1. InGaB2N4 in R3m: PET-OMAD-S (machine-learned potential) shear modulus (Hill average) 68.04 GPa, Young's modulus (Hill average) 184.6 GPa, elastic constant C11 258.2 GPa, elastic constant C12 208.0 GPa, elastic constant C13 112.0 GPa, elastic constant C33 590.9 GPa
2. Ti3PtSi4 in Pm, No. 6: MACE-MPA-0 (machine-learned potential) shear modulus (Hill average) 45.00 GPa, Young's modulus (Hill average) 121.1 GPa
3. 3C-SiC in F-43m, No. 216: SevenNet-0 (machine-learned potential) shear modulus (Hill average) 119.2 GPa, Young's modulus (Hill average) 299.6 GPa, energy relative to the P3m1 structure -2.94 meV/atom, Poisson's ratio (Hill average) 0.257, Vickers hardness (empirical estimate) 17.99 GPa, longitudinal speed of sound in a polycrystal 10.72 km/s; vs measured: shear modulus = 192 GPa (zinc blende (3C, beta), quoted earlier experiment), Young's modulus = 430 GPa (β, cubic), Poisson's ratio = 0.16 (beta, ceramic, sintered, about 93% dense), microindentation hardness = 25.5 GPa (β), longitudinal speed of sound = 11.2 km/s (cubic)
4. wurtzite InSb in P6_3mc, No. 186: RPBE+D3 (remark: doubtful) shear modulus (Hill average) 18.06 GPa, Young's modulus (Hill average) 47.02 GPa, elastic constant C11 64.86 GPa, elastic constant C12 32.08 GPa, elastic constant C13 20.28 GPa, elastic constant C33 81.61 GPa; vs measured: InSb (F-43m): shear modulus = 22.1 GPa (isotropic average of measured elastic constants); InSb (zincblende, F-43m): Young's modulus = 61.9 GPa (isotropic polycrystal average)
5. Ag2Sn3 in P-3m1, No. 164: PET-OMat-S (machine-learned potential) (remark: doubtful: it relaxed to a cell whose proportions differ from the given one's by over 8%) shear modulus (Hill average) 5.96 GPa, Young's modulus (Hill average) 17.15 GPa, elastic constant C11 57.75 GPa, elastic constant C12 49.18 GPa, elastic constant C13 40.95 GPa, elastic constant C33 48.53 GPa
6. LiPdSn2 in Fm-3m: MACE-MPA-0 (machine-learned potential) shear modulus (Hill average) 12.84 GPa, Young's modulus (Hill average) 36.20 GPa, elastic constant C11 83.66 GPa, elastic constant C12 58.45 GPa, elastic constant C44 13.00 GPa, Poisson's ratio (Hill average) 0.410
7. Janus SnSSe in P3m1: PBE+D3(BJ) shear modulus (Hill average) 21.18 GPa, Young's modulus (Hill average) 52.81 GPa, elastic constant C11 113.1 GPa, elastic constant C12 30.58 GPa, elastic constant C13 15.39 GPa
8. Pb2MgSeTe2 in P-3m1, No. 164: PET-OMat-S (machine-learned potential) shear modulus (Hill average) 21.27 GPa, Young's modulus (Hill average) 54.68 GPa, elastic constant C11 67.02 GPa, elastic constant C12 26.23 GPa, elastic constant C13 32.83 GPa, elastic constant C33 63.88 GPa
9. ScInGa2O6 in R3: SevenNet-l3i5 (machine-learned potential) shear modulus (Hill average) 66.00 GPa, Young's modulus (Hill average) 174.1 GPa, elastic constant C11 291.0 GPa, elastic constant C12 148.1 GPa, elastic constant C13 94.84 GPa, elastic constant C33 218.2 GPa
10. MgTe in Fm-3m: PET-OMat-S (machine-learned potential) shear modulus (Hill average) 31.80 GPa, Young's modulus (Hill average) 77.58 GPa, energy relative to the wurtzite structure 65.06 meV/atom
11. ordered Cs0.5Rb0.5CaCl3 in P4/mmm, No. 123: PET-OMat-S (machine-learned potential) shear modulus (Hill average) 12.83 GPa, Young's modulus (Hill average) 32.66 GPa, elastic constant C11 51.82 GPa, elastic constant C12 10.11 GPa, elastic constant C13 9.88 GPa, elastic constant C33 51.97 GPa
12. Ni2CuSn in Amm2, No. 38: PET-OMat-S (machine-learned potential) shear modulus (Hill average) 51.56 GPa, Young's modulus (Hill average) 138.6 GPa
13. AgNiAsBr in R3m, No. 160: PET-OMat-S (machine-learned potential) shear modulus (Hill average) 12.90 GPa, Young's modulus (Hill average) 35.91 GPa, elastic constant C11 67.19 GPa, elastic constant C12 36.57 GPa, elastic constant C13 55.62 GPa, elastic constant C33 104.5 GPa
14. ordered Si1.5Ge0.5C in Cm, No. 8: PET-MAD-S 1.6 (machine-learned potential) shear modulus (Hill average) 107.9 GPa, Young's modulus (Hill average) 261.6 GPa, Poisson's ratio (Hill average) 0.212, longitudinal speed of sound in a polycrystal 8.780 km/s, transverse speed of sound in a polycrystal 5.309 km/s, elastic Debye temperature 741.6 K
15. Sn2NP in R-3m: PET-OMat-S (machine-learned potential) shear modulus (Hill average) 41.20 GPa, Young's modulus (Hill average) 107.6 GPa, elastic constant C11 145.9 GPa, elastic constant C12 76.05 GPa, elastic constant C13 60.56 GPa, elastic constant C33 145.2 GPa
16. PrNi2Si3 in P6/mmm, No. 191: PET-OMat-S (machine-learned potential) shear modulus (Hill average) 59.80 GPa, Young's modulus (Hill average) 154.6 GPa, elastic constant C11 196.2 GPa, elastic constant C12 104.3 GPa, elastic constant C13 62.35 GPa, elastic constant C33 269.9 GPa
17. Bi2OS2 in P4/nmm: PBE+D3(BJ) shear modulus (Hill average) 31.82 GPa, Young's modulus (Hill average) 82.86 GPa, elastic constant C11 139.9 GPa, elastic constant C12 76.22 GPa, elastic constant C13 37.52 GPa
18. rhombohedral perovskite LaAlO3: PET-OMat-S (machine-learned potential) shear modulus (Hill average) 115.2 GPa, Young's modulus (Hill average) 284.9 GPa, energy relative to the Imma structure 0.20 meV/atom, Poisson's ratio (Hill average) 0.237, longitudinal speed of sound in a polycrystal 7.239 km/s, transverse speed of sound in a polycrystal 4.250 km/s
19. Sr2RuSnO6 in P4/mmm, No. 123: MACE-MPA-0 (machine-learned potential) (remark: not the ground state) shear modulus (Hill average) 72.84 GPa, Young's modulus (Hill average) 188.5 GPa, elastic constant C11 257.5 GPa, elastic constant C12 103.3 GPa, elastic constant C13 97.56 GPa, elastic constant C33 260.2 GPa
20. rock-salt InN in Fm-3m, No. 225: GFN1-xTB (tight binding) shear modulus (Hill average) 73.59 GPa, Young's modulus (Hill average) 185.1 GPa, elastic constant C11 294.6 GPa, elastic constant C12 43.31 GPa, elastic constant C44 50.65 GPa, Poisson's ratio (Hill average) 0.257
21. TiVO4 in Pmc21: SevenNet-0 (machine-learned potential) shear modulus (Hill average) 19.09 GPa, Young's modulus (Hill average) 52.23 GPa, Poisson's ratio (Hill average) 0.368, longitudinal speed of sound in a polycrystal 5.853 km/s, transverse speed of sound in a polycrystal 2.677 km/s, elastic Debye temperature 349.9 K
22. Pb3PtS8 in R-3m, No. 166: PET-MAD-S 1.6 (machine-learned potential) shear modulus (Hill average) 21.36 GPa, Young's modulus (Hill average) 53.98 GPa, elastic constant C11 61.71 GPa, elastic constant C12 20.49 GPa, elastic constant C13 22.14 GPa, elastic constant C33 96.20 GPa
23. zinc-blende BP: LDA shear modulus (Hill average) 161.7 GPa, Young's modulus (Hill average) 367.9 GPa, elastic constant C11 341.3 GPa, elastic constant C12 82.94 GPa, elastic constant C44 188.0 GPa; vs measured: shear modulus = 136 GPa, Young's modulus = 324 GPa, C11 = 315 GPa (293 K), C12 = 100 GPa (zincblende, 298 K, Brillouin scattering), C44 = 160 GPa (zincblende, 298 K, Brillouin scattering)
24. Sn2BiTaO6 in R-3, No. 148: MACE-MPA-0 (machine-learned potential) shear modulus (Hill average) 19.80 GPa, Young's modulus (Hill average) 54.47 GPa, elastic constant C11 102.2 GPa, elastic constant C12 91.32 GPa, elastic constant C13 37.34 GPa, elastic constant C33 123.2 GPa
25. PbZnSe2 in R-3m: MACE-MPA-0 (machine-learned potential) shear modulus (Hill average) 12.89 GPa, Young's modulus (Hill average) 35.97 GPa, elastic constant C11 70.24 GPa, elastic constant C12 55.07 GPa, elastic constant C13 43.70 GPa, elastic constant C33 92.00 GPa
26. Y2MnCrO6 in P-6m2, No. 187: MACE-MPA-0 (machine-learned potential) shear modulus (Hill average) 61.97 GPa, Young's modulus (Hill average) 164.2 GPa, elastic constant C11 225.1 GPa, elastic constant C12 115.7 GPa, elastic constant C13 126.0 GPa, elastic constant C33 217.4 GPa
27. In4Se3S in P3m1: PET-OMat-S+D3(BJ) (machine-learned potential) shear modulus (Hill average) 10.83 GPa, Young's modulus (Hill average) 28.65 GPa, elastic constant C11 59.72 GPa, elastic constant C12 20.23 GPa, elastic constant C13 12.81 GPa, elastic constant C33 38.88 GPa
28. LiAlBiNbO6 in Pm, No. 6: CHGNet 0.3.0 (machine-learned potential) (remark: doubtful: it relaxed to a cell whose proportions differ from the given one's by over 8%) shear modulus (Hill average) 30.38 GPa, Young's modulus (Hill average) 78.70 GPa, Poisson's ratio (Hill average) 0.295, longitudinal speed of sound in a polycrystal 4.307 km/s, transverse speed of sound in a polycrystal 2.321 km/s, elastic Debye temperature 330.5 K
29. ordered Si0.25Ge0.75S2 in C2, No. 5: SevenNet-l3i5 (machine-learned potential) shear modulus (Hill average) 14.59 GPa, Young's modulus (Hill average) 34.65 GPa, Poisson's ratio (Hill average) 0.188, longitudinal speed of sound in a polycrystal 3.646 km/s, transverse speed of sound in a polycrystal 2.261 km/s, elastic Debye temperature 256.0 K
30. YScInN3 in P3m1: PET-OMAD-S (machine-learned potential) shear modulus (Hill average) 97.91 GPa, Young's modulus (Hill average) 247.9 GPa, elastic constant C11 334.9 GPa, elastic constant C12 110.0 GPa, elastic constant C13 93.77 GPa, elastic constant C33 324.1 GPa
31. Ru5Cu2Al7 in P4/mmm, No. 123: PET-OMat-S (machine-learned potential) shear modulus (Hill average) 91.08 GPa, Young's modulus (Hill average) 231.3 GPa, elastic constant C11 261.0 GPa, elastic constant C12 128.0 GPa, elastic constant C13 114.9 GPa, elastic constant C33 268.0 GPa
32. ordered Ta0.25Nb0.75P in C2/m, No. 12: MACE-MPA-0 (machine-learned potential) shear modulus (Hill average) 59.35 GPa, Young's modulus (Hill average) 150.8 GPa